Computed values

| crystal | symmetry | case | functional | remark | result | experiment |
|---|---|---|---|---|---|---|
| Bi2Pd2ZrSr | #160 | +0.5% uniaxial strain parallel to [1-100] | PET-OMAD-S (machine-learned potential) | - | energy relative to the unstrained structure 0.185 meV atom⁻¹; uniaxial stress (tension positive) 0.467 GPa | - |
| NiCr2O4 | Fd-3m | - | LDA | - | DOS within ~0.4 eV of E_F 0.602 states/eV per atom; degree of spin polarisation around E_F 85.89 %; largest local spin magnetic moment μ_spin 2.540 Bohr magnetons | NiCr2O4 (Fddd): ordered moment = 1.83 μB (for Ni, 2 K, neutron powder diffraction) |
| AuTlO2 | R-3m | - | PBE+D3(BJ) | - | DOS within ~0.2 eV of E_F 0.339 states/eV per atom; average electron speed at the Fermi level 3.299 10⁵ m/s | - |
| Hf3S4Se2 | #164 | - | optB88-vdW | doubtful: it includes the strain energy of another functional's geometry | heat of formation -1.66 eV atom⁻¹ | - |